{"formula": "NaNiFeO₄", "sg": "Pm, monoclinic", "xc": "DFT-r2SCAN", "heat of formation [eV per atom]": -1.42}
{"formula": "DyPt₄In", "sg": "F4̄3m, cubic", "xc": "DFT-PBE", "heat of formation [eV per atom]": -0.80}
{"formula": "B₂S₂O₉", "sg": "C2, monoclinic", "xc": "DFT-PBE", "crystal density [g/cc]": 2.36, "cohesive energy [eV per atom]": 5.18}
{"formula": "RbLi₂AuSi₄", "sg": "Pmmn, orthorhombic", "xc": "r2SCAN+rVV10", "magnetic moment per atom [Bohr magnetons per atom]": 0.00}
{"formula": "DyAgSb2", "sg": "P4/nmm", "xc": "DFT-r2SCAN", "volume [Å³ per atom]": 24.5, "expt.": "volume = 23.78 Å³/atom (diffraction)"}
{"formula": "Ba₂FeO₄", "sg": "Cmce, orthorhombic", "xc": "PBEsol+U, of the electrons alone, at long wavelengths", "refractive index": 2.759, "birefringence Δn": 0.437}
{"formula": "Cs2NiPdF6", "sg": "Fm-3m", "xc": "DFT-PBE", "magnetic moment per atom [Bohr magnetons per atom]": 0.00}
{"formula": "half-Heusler MnPdSb", "sg": "F4̄3m, cubic", "xc": "r2SCAN+rVV10", "crystal density [g/cc]": 7.97, "energy above the convex hull of competing phases [meV/atom]": -55, "cohesive energy [eV per atom]": 4.04, "electronic density of states at the Fermi level N(EF) [per eV per atom]": 0.29}
{"formula": "RbCaCoH₆", "sg": "F4̄3m, cubic", "xc": "DFT-HSE06", "calculated band gap Eg [eV]": 4.28}
{"formula": "SrSi", "sg": "Pnma, orthorhombic", "xc": "DFT-r2SCAN", "heat of formation [eV per atom]": -0.54, "expt.": "SrSi (Cmcm): formation enthalpy = -0.5358 eV/atom (powder, 298 K, Knudsen effusion mass spectrometry and weight loss)"}
{"formula": "Ni₂Co₃O₈", "sg": "R3̄m, rhombohedral", "case": "element: Li", "xc": "r2SCAN+U", "V_avg for Li intercalation [V]": 4.31, "Li insertion capacity [mAh/g]": 62}
{"formula": "HfW₂O₈", "sg": "C2/c, monoclinic", "xc": "DD-r2SCANH with spin-orbit coupling", "lowest direct band-to-band transition energy minus band gap in DD-r2SCANH [eV]": 0.02}